First-principles data

Task: estimate the r²SCAN, corrected for spin-orbit coupling result for TlAgTe$_{2}$ [#119].
Answer: formation energy from the elements -0.02 eV/atom
In the lab, it shows a formation enthalpy of -71.51 kJ/mol (298 K, EMF).